First-principles data

1. B2NP (11-20) surface (P3m1), t_film = 8.6 Å: DFT-r2SCAN ionization potential 4.79 eV
2. antimony selenide (Pnma), isolated sheet, 1 layer thick: rev-vdW-DF2 formation energy -0.13 eV per atom
3. titanium monoxide (P-62m), Pb_Ti center (6-fold site), x_Pb = 11.1%: rev-vdW-DF2 density of states within about 0.4 eV of the Fermi level 0.248 states/eV per atom
4. Ga5As2Sb3 (100) surface (Imm2), t_film = 8.4 Å: WC electron affinity 3.80 eV
5. GeAsSe, sheet: DFT-PBEsol ionization potential 5.69 eV
6. Y2Sc3AlN6 (C2/m): B3LYP computed band gap 1.69 eV
7. SnSiGeO6 (P1): DFT-PBEsol bulk modulus 29 GPa
8. GaZnInO4 (R3m), N_O center (next to 1 Ga and 3 In), 1/16 substitution: r²SCAN+D3(BJ) substitution energy 5.33 eV
9. Ba2TiTaO6 (P4/mmm): DFT-r2SCAN density of states within about 0.4 eV of the Fermi level 0.231 states/eV per atom
10. TiMoTe4 (P-6m2), V substituting for Mo, 1 in 4: rev-vdW-DF2 substitution energy 0.02 eV
11. corundum-type titanium(III) oxide (R-3c): CHGNet 0.3.0 (machine-learned potential) volume 10.6 Å³ per atom [experiment: volume = 10.53 Å³/atom (diffraction)]
12. Hf2S2SeTe (P3m1), I_Te center, 1/4 substitution: r²SCAN+D3(BJ) density of states within about 0.4 eV of the Fermi level 0.292 states/eV per atom
13. AlGaH6 (Imma): r²SCAN+rVV10 computed widest gap near the Fermi level 1.440 eV, computed gap between filled and empty levels 1.440 eV
14. CaGa2 (11-20) surface (P63/mmc), t_film = 9.0 Å: DFT-r2SCAN (remark: doubtful: it includes the strain energy of another functional's geometry) surface energy 1.17 J/m²
15. L11 PtCu (R-3m), (10-10) surface, 6.3 Å film: DFT-r2SCAN density of states within about 0.2 eV of the Fermi level 0.764 states/eV per atom
16. HfZrTi2Si8 (Cm), Sb_Si center (site 5 of 6), 1/16 substitution: PET-OMat-S (machine-learned potential) substitution energy 1.55 eV
17. Mn2IrAu (P4/mmm): DFT-PBEsol (remark: not the ground state; without LO-TO splitting) highest zone-center phonon frequency 256 cm⁻¹
18. Zn2SeTe (11-20) surface (P3m1), t_film = 8.4 Å: r²SCAN+D3(BJ) (remark: doubtful: it includes the strain energy of another functional's geometry) surface energy 0.40 J/m²
19. alpha-cesium lead iodide: DFT-HSE06 computed band gap 1.93 eV
20. WMoTe4 (Pmn21), isolated sheet, number of layers: 2: r²SCAN+D3(BJ) mean distance to the nearest neighbour 2.738 Å, height between the outermost atoms 11.26 Å, mean spacing of the layers 7.135 Å
21. BaCdPF (P4/nmm), V_F[0] center, vs. pure elements, 32 atoms/cell: SevenNet-0 (machine-learned potential) formation energy 5.02 eV
22. dihafnium sulfide (10-10) surface (P63/mmc), t_film = 11.7 Å: DFT-PBE density of states within about 0.2 eV of the Fermi level 0.744 states/eV per atom
23. B1 scandium nitride (110) surface, t_film = 7.9 Å: DFT-PBEsol mean distance to the nearest neighbour 2.145 Å, distance between the film's outermost nuclei 6.141 Å, shortest distance between two atoms 2.115 Å
24. Li6AsPO8 (Pm): DFT-PBE formation energy -2.19 eV per atom
25. Ta2NbC3 (P-3m1): DFT (LDA) density of states within about 0.2 eV of the Fermi level 0.318 states/eV per atom
26. alpha-tin monoxide (P4/nmm), V_O[0] center, supercell size: 32 atoms, chemical potential limit: Sn-rich: PBE+D3(BJ) formation energy 1.15 eV
27. L21 Co2ZnGe (110) surface, t_film = 6.0 Å: MACE-MPA-0 (machine-learned potential) surface energy 1.33 J/m²
28. yttrium phosphate, (100)-oriented film, thickness ~10 Å, Se replacing the outermost O atoms: DFT-r2SCAN computed smallest direct gap 2.266 eV
29. HfSnGeSi3N8 (Pm): DFT-PBEsol mean distance from Sn to its 4 nearest neighbours 2.018 Å, mean distance from Hf to its 4 nearest neighbours 2.013 Å
30. NaCl-type yttrium antimonide: PET-OMat-S (machine-learned potential) formation energy -1.16 eV per atom [experiment: formation enthalpy = -53 kcal/mol (NaCl type)]
31. In2GaP3 (P3m1), Si_P center (site 5 of 6), x_Si = 16.7%: DFT-r2SCAN (remark: doubtful) net spin moment of the cell 0.113 μB, largest spin moment on one atom 0.037 μB
32. B4 magnesium oxide (11-20) surface, t_film = 9.9 Å: revPBE+D3(BJ) ionization potential 5.36 eV [experiment: MgO (Fm-3m): ionisation energy = 6.7 eV (MIES)]